Computed values

According to SevenNet-0 (machine-learned potential), NiThSi (100) in #109 (slab thickness = 8.1 Å) has a surface energy of 1.42 J/m2.

At the HSE06 hybrid DFT level, NiMgO$_{3}$ (001) in #62 (slab thickness = 4.9 Å) shows a theoretical smallest direct gap of 1.657 eV.

According to r2SCAN+SOC, the (110) surface of TaNbMo2 in P4/mmm (4.5 Å film) has a surface energy of 2.86 J/m2.

According to r2SCAN meta-GGA, the (001) surface of FeB-type LaSi in Pnma (6.0 Å film) has a surface energy of 1.03 J/m2.

According to HISS, SrB$_{2}$NbO$_{6}$ in #148 has a density of states within about 0.4 eV of the Fermi level of 0.243 states/eV per atom.

At the r2SCAN+D3(BJ) level, Ga on the Mn site (Ga$_\text{Mn}$) in MnAg$_{2}$I$_{4}$ in #111 (substituted fraction x = 1/4) shows a lattice constant a of 6.559 Å, a lattice constant c of 5.866 Å, a mean distance from the doped site to its 4 nearest neighbours of 2.849 Å and a change in volume per atom of -0.223 %.

According to MACE-MPA-0 (machine-learned potential), a neutral Sc-on-Fe antisite defect (Sc$_\text{Fe}$) in AuFeSc$_{2}$ in #123 (relative to the pure elements, supercell of 32 atoms) has a formation energy of 1.08 eV.

At the r2SCAN+SOC level, a neutral In vacancy (V$_\text{In}$) in Bi$_{2}$In$_{2}$Sr$_{2}$As in #12 (28 atoms per supercell) shows a density of states within about 0.4 eV of the Fermi level of 0.326 states/eV per atom.

According to HSE06 hybrid DFT, a neutral C vacancy (V$_\text{C}$) in Sc$_{3}$C$_{2}$Sb in #194 (relative to the pure elements, supercell of 36 atoms) (remark: doubtful: it includes the strain energy of another functional's geometry) has a formation energy of -0.55 eV.

At the rVV10 level, nevskite (BiSe) in P-3m1 shows a theoretical gap between filled and empty levels of 0.000 eV.

According to DFT (PBEsol), a neutral Ca vacancy (V$_\text{Ca}$) in Ir$_{2}$Ti$_{2}$Ca in #139 (25 atoms per supercell) has a density of states within about 0.4 eV of the Fermi level of 0.713 states/eV per atom.

At the r2SCAN meta-GGA level, the (100) surface of SrAg2Al2 in I4/mmm (8.7 Å film) (remark: doubtful) shows a density of states within about 0.2 eV of the Fermi level of 0.603 states/eV per atom.

At the vdW-DF-cx level, a neutral Si vacancy in TiSi in Cmmm (32-atom cell, Ti-rich) (remark: doubtful: it includes the strain energy of another functional's geometry) shows a formation energy of 0.97 eV.

According to r2SCAN meta-GGA, CuPt$_{2}$Co (11$\bar{2}$0) in #160 (slab thickness = 4.0 Å) has a largest spin moment on one atom of 2.195 μB.

At the HSE06 hybrid DFT level, Cd on the Zn site (Cd$_\text{Zn}$) in ZnRh$_{4}$Hf$_{2}$Sc in #166 (substituted fraction x = 1/4) shows a density of states within about 0.4 eV of the Fermi level of 0.422 states/eV per atom.

At the BEEF-vdW level, SnNb$_{6}$Se$_{8}$ in #147 (remark: doubtful: the average over energy may be far from the value at the Fermi level itself, and can even change the other way) shows a density of states within about 0.4 eV of the Fermi level of 0.364 states/eV per atom.

According to HSEsol+SOC, BiIn$_{2}$Te (001) in #63 (slab thickness = 12.3 Å) (remark: doubtful: this k-mesh is coarse for a metal) has an electron affinity of 4.05 eV.

In the lab, MnGeN2 (Pna21) shows a band gap of 2.5 eV (powder, diffuse reflectance) and an ordered moment of 3.5 μB (for Mn, 298 K). According to HISS, wurtzite-derived manganese germanium nitride has a theoretical widest gap near the Fermi level of 3.765 eV, a theoretical gap between filled and empty levels of 3.765 eV and a largest spin moment on one atom of 4.226 μB.

According to HLE17, a sheet of TiS2I2 in P-1 (2 layers) has an electron affinity of 6.42 eV.

According to DFT (PBEsol), Au on the Cu site (Au$_\text{Cu}$) in CuLuAs$_{2}$ in #129 (substituted fraction x = 1/8) has a substitution energy of 0.48 eV.

According to r2SCAN meta-GGA, Ta substituting for Nb in Ba3Nb2O7 in I4/mmm (1 in 4) has a density of states within about 0.4 eV of the Fermi level of 0.253 states/eV per atom.

At the DD-RSH-CAM level, a neutral Zn vacancy (site 1 of 2) in MgZnO2 in P-421m (32-atom cell) shows a theoretical gap between filled and empty levels of 2.750 eV, a net spin moment of the cell of 2 μB and a largest spin moment on one atom of 0.488 μB.

At the r2SCAN meta-GGA level, CsHg in P-1 shows a density of states within about 0.4 eV of the Fermi level of 0.707 states/eV per atom.

At the HSE06 hybrid DFT level, D022 VAl3 in I4/mmm shows a density of states within about 0.4 eV of the Fermi level of 0.197 states/eV per atom.

At the DFT (PBEsol) level, Zn$_{2}$Cd$_{2}$TeS$_{3}$ in #8 shows a mean distance from Te to its 4 nearest neighbours of 2.662 Å and a mean distance from S to its 4 nearest neighbours of 2.455 Å.

According to DFT (PBEsol), AlNb$_{5}$ (010) in #65 (slab thickness = 20.4 Å) has a density of states within about 0.2 eV of the Fermi level of 1.002 states/eV per atom.

According to HSE06 hybrid DFT, MgCdZnSe3 in Imm2 has a theoretical band gap of 2.38 eV.

At the SevenNet-0 (machine-learned potential) level, Sn on the Pt site (Sn$_\text{Pt}$) in PtSbTe in #198 (substituted fraction x = 1/8) shows a substitution energy of 1.27 eV.

At the r2SCAN meta-GGA level, SnNiSc (110) in #216 (slab thickness = 6.5 Å) shows a theoretical band gap of 0.00 eV.

According to r2SCAN meta-GGA, the (110) surface of TaCoCuAl in P4mm (8.0 Å film) has a density of states within about 0.2 eV of the Fermi level of 0.667 states/eV per atom.

According to WC, Al$_{4}$Cu$_{2}$Fe in #166 has a density of states within about 0.2 eV of the Fermi level of 0.348 states/eV per atom.

According to HSE06 hybrid DFT, Al$_{2}$Pd (110) in #225 (slab thickness = 18.7 Å) (remark: doubtful: it includes the strain energy of another functional's geometry) has a surface energy of 1.33 J/m2.